1. orthorhombic ordered Ba₀.₂₅Sr₀.₅Ca₀.₂₅S (Cmmm): SevenNet-l3i5 (machine-learned potential) v_t (polycrystal) 2.704 km s⁻¹, θ_D^el 294.7 K
2. monoclinic Ca1 Mn1 O8 S2 (C2/m), fixed CaCoS₂O₈ cell: LAK maximum atom-resolved spin moment 4.590 Bohr magnetons
3. orthorhombic Br2 Li5 N1 (Immm): DFT-PBEsol lattice constant a 3.871 Å, b 5.978 Å, c-axis length 11.64 Å, ρ 2.572 g/cc, mean nearest-neighbour distance 2.096 Å; vs measured: a = 6.024, b = 11.796, c = 3.907 Å (powder X-ray diffraction, on the paper's own axes)
4. trigonal C1 N4 Ti2 (P3̄m1): DFT-r2SCAN m_e* 1.09 m_e
5. orthorhombic ordered Hg₀.₄Mg₀.₆S₀.₄Te₀.₆ (Imm2): DFT-PBEsol directional harmonic mean hole mass ⟨1/m_h*⟩⁻¹ 0.209 m_e, modulus of rigidity (Hill average) 13.84 GPa, modulus of elasticity (Hill average) 37.60 GPa, isotropic Poisson ratio (VRH) 0.359, aggregate compressional wave velocity V_P 3.462 km s⁻¹
6. Cs5AgCl4 (I4/mmm), -1.6% uniaxial strain along [001]: DFT-PBEsol energy difference ΔE with respect to the unstrained lattice 1.036 meV atom⁻¹, stress along the uniaxial loading direction (positive for tension) -0.506 GPa
7. monoclinic ordered YAl₀.₅In₀.₅O₃ (Cm): MACE-MPA-0 (machine-learned potential) highest phonon frequency at q = 0 for the cell used in the calculation 683.7 cm-1, mixing energy relative to YInO₃ and YAlO₃ in the P63cm structure -1.048 meV atom⁻¹
8. RbScZnCl6 (P312): r2SCAN+rVV10 (remark: doubtful) m_e* 2.17 m_e
9. rhombohedral Br6 In1 Na2 Sc1 (R3): DFT (LDA) cell volume per atom 28.8 A^3/atom
10. WMo2Cr (F-43m), -2.25% biaxial strain in the (001) plane, other dimensions held: DFT-r2SCAN mean nearest-neighbour distance 2.632 Å, min. Mo–1NN distance 2.632 Å, maximum distance from Mo to its first-shell neighbors 2.632 Å
11. TaRhPt (P63/mmc): DFT-PBEsol minimum optical phonon frequency ω_min at the Γ point (imaginary modes negative) 77.04 cm-1
12. orthorhombic ordered Hg₀.₇₅Zn₀.₂₅S₀.₅Te₀.₅ (Pmm2), (001) in-plane biaxial strain of +2.4%, no out-of-plane cell relaxation: PET-OMat-S+D3(BJ) (machine-learned potential) minimum optical phonon frequency ω_min at the Γ point (imaginary modes negative) 10.40 cm-1
13. trigonal ordered Zn₀.₅Hg₀.₅S (P3m1): DFT-HSE06 calculated band gap E_g 1.25 eV
14. chalcopyrite cadmium germanium phosphide (I4̄2d), -0.5% (001) biaxial strain: PET-OMat-S (machine-learned potential) minimum optical phonon frequency ω_min at the Γ point (imaginary modes negative) 61.36 cm-1
15. NbWVO9 (P3m1): DFT-HSE06 calculated band gap E_g 0.00 eV
16. trigonal Al1 F9 Sc2 (P3̄m1), -2.4% (0001) biaxial strain: DFT-r2SCAN minimum optical phonon frequency ω_min at the Γ point (imaginary modes negative) -47.23 cm-1, ⟨ε_∞⟩ 2.051, direction-averaged n(0) 1.432, linear birefringence (e-ray index minus o-ray index) 0.021